[PBEsol] ScHfP2 (space group R-3m): volume per atom = 17.7 Å³/atom
[GFN1-xTB (tight binding)] Al3BP3As (space group Pmm2): compression modulus = 81 GPa
[HISS] NaSeO4 (space group P-1): frequency of the lowest Γ-point optical mode (negative values denote imaginary frequencies) = 82.03 cm-1
[PBEsol] InGaBP3 (space group P3m1), uniaxial strain ε = -1% along [0001]: volume per atom = 18.7 Å³/atom
[WC] Co4CuAgAl2 (space group Cmmm) (remark: doubtful: it includes the strain energy of another functional's geometry): ΔE_mix vs. I4/mmm Co2CuAl and I4/mmm Co2AgAl = 8.492 meV atom⁻¹
[r2SCAN+rVV10] NaAgPtF6 (space group P312): calculated minimum direct energy gap = 2.170 eV
[r²SCAN] BaBi2ZrO6 (space group R-3): volume per atom = 17.6 Å³/atom
[PET-OMAD-S (machine-learned potential)] V5Zn (space group Cmmm): heat of formation = 0.02 eV atom⁻¹
[LDA] Cs2PtF4Cl2 (space group I4/mmm): calculated bandgap energy = 1.68 eV
[PET-OMat-S (machine-learned potential)] Fe2CoGa (space group F-43m): frequency of the lowest Γ-point optical mode (negative values denote imaginary frequencies) = 205.4 cm-1
[r²SCAN] NbRhGe (space group F-43m), uniaxial strain ε = +1.5% along [110]: theoretical density = 8.454 g cm⁻³, mean nearest-neighbour distance = 2.568 Å, minimum first-shell coordination distance d_min of Ge = 2.570 Å, longest Ge–neighbour distance in the first coordination sphere = 2.586 Å, average transverse strain = -0.451 %
[PBEsol] CuGeF6 (space group P-1), (001) plane strained biaxially by -1%: frequency of the lowest Γ-point optical mode (negative values denote imaginary frequencies) = 107.0 cm-1
[HSE06+D3(BJ)] GaS (space group R-3m), applied [1-100]–[0001] shear of +1.12%: calculated bandgap energy = 2.41 eV; vs experiment: GaS (3-layer polytype, R-3m): band gap = 2.55 eV (film, room-temperature photoluminescence)
[LDA] YTiBr2Cl4 (space group P1): maximum spin magnetic moment on a single atom = 0.837 μB, ΔE_mix vs. P1 YBrCl2 and P1 TiBrCl2 = 35.78 meV atom⁻¹
[WC] Ba8SbAs3 (space group Amm2) (remark: doubtful: it includes the strain energy of another functional's geometry): heat of formation = -0.96 eV atom⁻¹
[r²SCAN] TaNb2C3 (space group P4/nmm): volume per atom = 11.2 Å³/atom
[r2SCAN+D3(BJ)] NbTiPtSe6 (space group P3m1): mean density of states in a window of roughly ±0.2 eV centred on E_F = 0.355 states/eV per atom
[optB88-vdW] Re4S5Se3 (space group Cm) (remark: doubtful: it includes the strain energy of another functional's geometry): heat of formation = -0.37 eV atom⁻¹
[optB88-vdW] Sr2FeO2F2 (space group I4/mmm), uniaxial strain ε = -1.2% along [110]: mean density of states in a window of roughly ±0.2 eV centred on E_F = 0.341 states/eV per atom, spin polarization P close to the Fermi level = -75.90 %, maximum spin magnetic moment on a single atom = 2.903 μB
[PBEsol] zinc-blende MgSe (space group F-43m), +2.25% (111) biaxial strain, out-of-plane dimension fixed: frequency of the lowest Γ-point optical mode (negative values denote imaginary frequencies) = 251.6 cm-1
[PET-OMAD-S (machine-learned potential)] Au3BiS4 (space group I-42m): heat of formation = 0.06 eV atom⁻¹
[HSE06] ordered Hg0.2Zn0.8Se0.4Te0.6 (space group R3m), uniaxial strain ε = -2.4% along [11-20]: calculated minimum direct energy gap = 0.511 eV
[r²SCAN] Sc2AgAl (space group Cmcm): theoretical density = 4.721 g cm⁻³, mean nearest-neighbour distance = 2.856 Å, lattice parameter a = 6.928 Å, cell length b = 9.654 Å, c-axis length = 4.728 Å, average distance from the Al site to its 14 nearest neighbors = 3.136 Å
[HSE06] CaLaInSn (space group F-43m) (remark: without LO-TO splitting): maximum zone-center phonon frequency (no LO-TO splitting) = 160 cm-1
[OFR2] Na2PdF3Br (space group Amm2): volume per atom = 16.1 Å³/atom
[LDA] GeSi2 (space group I41/amd), at 1.5 GPa: calculated minimum direct energy gap = 0.323 eV
[PET-OMat-S (machine-learned potential)] Sr4GeSeI2 (space group P2/m): compression modulus = 22 GPa
[MACE-MPA-0+D3(BJ) (machine-learned potential)] BSe (space group R-3m), (0001) plane strained biaxially by +1% (remark: doubtful: it relaxed to a cell whose proportions differ from the given one's by over 8%): volume per atom = 18.4 Å³/atom
[r²SCAN] ordered In0.5Ga1.5AsBi (space group Amm2), with the lattice vectors of InGa3As2Sb2: calculated bandgap energy = 0.00 eV
[rVV10] ordered W0.5Mo0.5Te0.5Se1.5 (space group Pm): hole effective mass (harmonic mean over directions) = 1.063 m₀, Hill-averaged shear modulus G_H = 29.04 GPa, aggregate Young's modulus Y (VRH) = 72.17 GPa, max. Γ phonon freq. (computed cell) = 315.7 cm-1, ΔE_mix vs. P-6m2 WMoSe4 and P-6m2 WMoTe4 = 12.59 meV atom⁻¹, ν_H = 0.243
[PBEsol] LaLiSTe (space group R-3m): frequency of the lowest Γ-point optical mode (negative values denote imaginary frequencies) = 51.49 cm-1, orientationally averaged electronic relative permittivity ε_r,∞ = 6.835, static refractive index n(0) averaged over directions = 2.614, Δn (n_e − n_o) = -0.044
[MVS] Mo2SSe2Te (space group Pm): calculated minimum direct energy gap = 1.548 eV